Cr1 Se2, two-dimensional (2D) nanosheet, on the lattice of VSe2 by DFT-PBE => work function 5.3 eV
LaZr3Si4 in Pm by DFT-r2SCAN => volume 20 Å³ per atom
Al2 Nb1 Ru4 Ti1 in P4/mmm, -1% biaxial strain in the (001) plane by PET-OMAD-S (machine-learned potential) => volume 14 Å³ per atom
B3 Ge3 Sc1 in R3m by DFT (LDA) => density of states within about 0.2 eV of the Fermi level 0.489 states/eV per atom
alpha′-Ag₃In in Pm-3m by rev-vdW-DF2 => volume 18 Å³ per atom [experiment: volume 17.79 Å³/atom (diffraction)]
Cl4 Zr1 in P2/c by HSE06@PBE => calculated band gap 5.2 eV
Bi1 Fe2 O6 Ru1 in R3 by DFT-PBEsol (remark: not the ground state; doubtful: the run may have ended in a false, metastable or unconverged electronic or spin state) => lattice constant a 5.262 Å, lattice constant c 13.87 Å, density 7.757 g/cm³, mean distance to the nearest neighbour 1.986 Å, shortest distance from O to its first shell of neighbours 1.938 Å, longest distance from O to its first shell of neighbours 2.275 Å
In6 S5 Te1, two-dimensional (2D) nanosheet, +1.5% uniaxial strain along a shortest lattice vector by DFT-PBE (remark: doubtful) => electron affinity 4.4 eV
Ga1 Pb3 in P6₃/mmc, +2% biaxial strain in the (0001) plane by DFT-PBE => strain normal to the (0001) plane -1.531 %
rutile (TiO₂) by GFN1-xTB (tight binding) => volume 9 Å³ per atom [experiment: volume 10.39 Å³/atom (300 K, diffraction)]
edgarbaileyite (Hg₆Si₂O₇), +0.5% uniaxial strain along [010] by DFT-PBEsol => lattice constant a 11.78 Å, lattice constant b 7.656 Å, lattice constant c 6.021 Å, density 9.000 g/cm³, mean distance to the nearest neighbour 1.838 Å, shortest distance from Si to its first shell of neighbours 1.624 Å [experiment: Hg6Si2O7 (C2/m): a = 11.725, b = 7.698, c = 5.967 Å (Guinier X-ray powder diffraction, on the paper's own axes); unstrained Hg6Si2O7 (edgarbaileyite, C2/m): density 9.13 g/cm³ (X-ray density)]
Hf1 O4 Si1 in R-3m, on the lattice of GeSiO4 by SCAN => calculated smallest direct gap 4.135 eV